GW (G₀W₀@PBE) run on 4H-silicon carbide (P6_3mc) finished: theoretical smallest direct gap = 4.273 eV; vs expt.: SiC (cubic, F-43m): smallest direct gap 6.0 eV (300 K)
HSE06@PBE run on orthorhombic ordered Hf0.5Zr0.5O2 (Pmmn), -1% biaxial strain in the (001) plane finished: theoretical smallest direct gap = 6.358 eV
hybrid DFT (HSE06) run on BaPbSn2F8, 2D slab finished: theoretical smallest direct gap = 5.492 eV
HSE06@PBE run on cubic Cs2RbBiF6 (Fm-3m) finished: theoretical smallest direct gap = 6.277 eV
PBE+D3(BJ) run on monoclinic CdZnCl2Br2 (Cm) finished: theoretical smallest direct gap = 3.273 eV
DFT (PBE) run on trigonal Cd2HgS3 (P3m1), +2% biaxial strain in the (0001) plane finished: theoretical smallest direct gap = 0.298 eV
HSE06@PBE run on trigonal ordered Mg0.5Zn0.5O (P3m1) finished: theoretical smallest direct gap = 3.224 eV; vs expt.: Mg0.5Zn0.5O (alloy, P63mc): band gap 4.5 eV (film)
hybrid DFT (HSE06) run on rhombohedral ordered GeSe0.4Te0.6 (R-3m) finished: theoretical smallest direct gap = 0.549 eV
r2SCAN+D3(BJ) run on tetragonal Hf2ZrTiO8 (I-4), +2.4% biaxial strain in the (100) plane finished: theoretical smallest direct gap = 4.040 eV
HSE06@PBE run on monoclinic InGa3Al2N6 (Cm), +2% uniaxial strain along [010] finished: theoretical smallest direct gap = 3.031 eV
DFT (r2SCAN) run on tetragonal Pb4SnS3Se2 (I4mm), +1% uniaxial strain along [100], other dimensions held finished: theoretical smallest direct gap = 0.245 eV
DFT (PBEsol) run on B1 lead(II) sulfide finished: theoretical smallest direct gap = 0.327 eV; vs expt.: smallest direct gap 0.41 eV (rocksalt, 300 K)
RPBE run on Pt3SeS5, sheet, +0.75% biaxial strain in its plane finished: theoretical smallest direct gap = 1.889 eV
hybrid DFT (HSE06) run on trigonal ordered Ge0.625Si0.375 (P3m1), -2.4% uniaxial strain along [0001] finished: theoretical smallest direct gap = 0.691 eV
optB88-vdW run on tetragonal ordered Ga0.5Al0.5Sb (P-4m2) finished: theoretical smallest direct gap = 0.298 eV
HSE06@PBE run on monoclinic ordered Hf0.75Zr0.25S2 (C2/m), +3% biaxial strain in the (100) plane finished: theoretical smallest direct gap = 1.896 eV